Computed values

In experiments on Ga2 O3 (C2/m), the volume is 10.44 Å³/atom (273 K, diffraction). We ran r²SCAN on Ga2 O3 [R-3, rhombohedral] and found that its average volume per atom is 9.9 Å3/atom. When Ca2 O8 Pd1 V2 [P-1, triclinic] is calculated with r²SCAN, the average volume per atom is 13.5 Å3/atom. When Hg7 Na1 [P-6m2, hexagonal] is calculated with r²SCAN, the average volume per atom is 25.8 Å3/atom. When Al4 C1 N4 Zr1 [R3m, rhombohedral] is calculated with r²SCAN, the average volume per atom is 11.2 Å3/atom.